First-principles data

PtMnLaGe2 (I-4m2) / PET-OMat-S (machine-learned potential) / cell volume per atom: 19.5 Å³/atom
Mg4Pd3In (P4/mmm), +1.2% uniaxial strain along [001] / DFT (r2SCAN) / cell volume per atom: 17.1 Å³/atom
V4Re3 (I4/mmm) / PET-OMAD-S (machine-learned potential) / cell volume per atom: 13.5 Å³/atom
Ti2GaN (P63/mmc), +1.5% uniaxial strain along [0001] / r2SCAN+D3(BJ) / cell volume per atom: 12.8 Å³/atom
ZnLiNaS2 (I-4m2) / SCAN+rVV10 / cell volume per atom: 18.2 Å³/atom
CdSiCl6 (R-3) / DFT (r2SCAN) / cell volume per atom: 22.3 Å³/atom
Cd3Hg3SSe5 (P3m1) / PET-OMat-S (machine-learned potential) / cell volume per atom: 29.7 Å³/atom
Zr4Ta4SiGe3 (Pm) / DFT (r2SCAN) / cell volume per atom: 18.3 Å³/atom
TiBaO3 (I4/m) / DFT (r2SCAN) / cell volume per atom: 15.3 Å³/atom [lab value: TiBaO3 (R3m): volume = 12.84 Å³/atom (diffraction)]
HgPb3Te4 (P4/mmm), under 4 GPa pressure / DFT (r2SCAN) / cell volume per atom: 30.8 Å³/atom
ZnAg2AsSeS3 (Cm), Cm-ordered, unlike-pair fraction 50% / DFT-PBEsol / cell volume per atom: 22.2 Å³/atom
Ru5Rh3 (Im-3m) / AM05 (remark: doubtful) / cell volume per atom: 13.6 Å³/atom
CaRhInSn (Cmc21), at 2 GPa / DFT-PBEsol / cell volume per atom: 21.1 Å³/atom
Sn2Cu2Rb3Cs (Pm) / DFT-PBEsol / cell volume per atom: 38.3 Å³/atom
Ag2Mn3Ir (Pm) / DFT-PBEsol / cell volume per atom: 14.5 Å³/atom
Ni2PtIr3 (P3m1) / DFT (LDA) / cell volume per atom: 13.0 Å³/atom
SnHgSr2 (P4/mmm), P4/mmm-ordered, unlike-pair fraction 33% / DFT (r2SCAN) / cell volume per atom: 32.1 Å³/atom
MgAu2SnS4 (P-42m) / SCAN / cell volume per atom: 23.0 Å³/atom
Sn3Sc2 (Immm) / PET-MAD-S 1.6 (machine-learned potential) / cell volume per atom: 24.3 Å³/atom
Ni3CdO4 (Pm-3n) / CHGNet 0.3.0 (machine-learned potential) / cell volume per atom: 11.0 Å³/atom
ZnHg3STe3 (R3m) / DFT (LDA) / cell volume per atom: 28.9 Å³/atom
Be2ZnSe3 (Cc) / PET-OMAD-S+D3(BJ) (machine-learned potential) / cell volume per atom: 17.9 Å³/atom
Bi2Ca2Sr2Se (I4/mmm), under 1 GPa pressure / DFT-PBEsol / cell volume per atom: 33.9 Å³/atom
Cu2CdGeSe4 (Aem2) / DFT-PBEsol / cell volume per atom: 22.8 Å³/atom
Mg3Ti4 (I4/mmm) / DFT (r2SCAN) / cell volume per atom: 19.1 Å³/atom
TiNi2Si3 (R3m) / DFT (r2SCAN) / cell volume per atom: 13.6 Å³/atom
Zn2SnCdTe4 (C2/m) / MACE-MPA-0 (machine-learned potential) / cell volume per atom: 27.1 Å³/atom
In3Ni2 (P-3m1), [0001] axis strained uniaxially by +1.2% / CHGNet 0.3.0 (machine-learned potential) / cell volume per atom: 18.2 Å³/atom [lab value: unstrained In3Ni2 (P-3m1): volume = 17.65 Å³/atom (diffraction)]
Hf5Ga2N3 (R-3m) / DFT-PBEsol / cell volume per atom: 14.3 Å³/atom
Sn4AuCo2 (R-3m), under 2.5 GPa pressure / DFT-PBEsol / cell volume per atom: 18.6 Å³/atom
MgSc2SnO6 (P-6m2) / hybrid DFT (HSE06) / cell volume per atom: 12.0 Å³/atom
BaRb2SiSe4 (I-42m) / hybrid DFT (HSE06) / cell volume per atom: 36.9 Å³/atom